Simulation summary

SbAsTe₃ (C2/m) by r2SCAN+rVV10 => B_0 25 GPa
Y5InTe4 (I4/m) by r2SCAN+rVV10 => B_0 63 GPa
IrPtGe₆S₂ (P-1) by r²SCAN => B_0 103 GPa
SrMgPt₂Ge₂ (P-3m1) by r²SCAN => B_0 90 GPa
NaSH (P21/m) by r²SCAN => B_0 23 GPa
AgInGeTe₄ (I-4) by r2SCAN+rVV10 => B_0 33 GPa
In3Ga8Al3 (Immm) by r²SCAN => B_0 57 GPa
C2H7GdO8S (P-1) by r2SCAN+rVV10 => B_0 53 GPa
Au2O(SeO3)2 (Pba2) by r2SCAN+rVV10 => B_0 43 GPa
Sr₆MgIn (I4/mmm) by r²SCAN => B_0 17 GPa
TiS₂ (P6₃mc) by r2SCAN+rVV10 => B_0 41 GPa [observed: TiS2 (P-3m1): bulk modulus = 45.9 GPa (by x-ray diffraction under pressure)]
EuIrAl₄Si₂ (P4/mmm) by r²SCAN => B_0 103 GPa
InSe₂ (C2/m) by r2SCAN+rVV10 => B_0 34 GPa
Cs₂NiO₂ (I4/mmm) by r2SCAN+U+rVV10 => B_0 29 GPa
C₂₂H₂₄N₂O₆S (P1) by r2SCAN+rVV10 => B_0 12 GPa
SrZnOTe (P63mc) by r²SCAN => B_0 52 GPa
KNaNdTaO₅ (P4/nmm) by r²SCAN => B_0 84 GPa
Sc3Pd2Au2 (C2/m) by r²SCAN => B_0 114 GPa
MgV₂O₅ (Cmcm) by r2SCAN+U => B_0 111 GPa
cubic perovskite CsSrCl₃ by r2SCAN+rVV10 => B_0 25 GPa
Ca4Zn3 (R-3m) by r²SCAN => B_0 29 GPa
NpH₃ (Cmc2₁) by r²SCAN => B_0 64 GPa
Ba₂Au₂BiSb (P-6m2) by r2SCAN+rVV10 => B_0 50 GPa
Y2Ru2Si2B (C2/m) by r²SCAN => B_0 129 GPa
SrAlSn (P63/mmc) by r²SCAN => B_0 42 GPa
Eu₄OI₆ (P6₃mc) by r2SCAN+rVV10 => B_0 31 GPa
tetragonal scheelite BiVO4 (I41/a) by r²SCAN => B_0 140 GPa [observed: BiVO4 (C2/c): bulk modulus = 150 GPa]
Li₂InAlTe₄ (I-4) by r2SCAN+rVV10 => B_0 30 GPa
D023 MgAg₃ (I4/mmm) by r²SCAN => B_0 88 GPa
NiMoF₆ (R-3) by r2SCAN+U => B_0 31 GPa
TaWSe₄ (Pm) by r2SCAN+rVV10 => B_0 50 GPa
PtBe12 (I4/mmm) by r²SCAN => B_0 138 GPa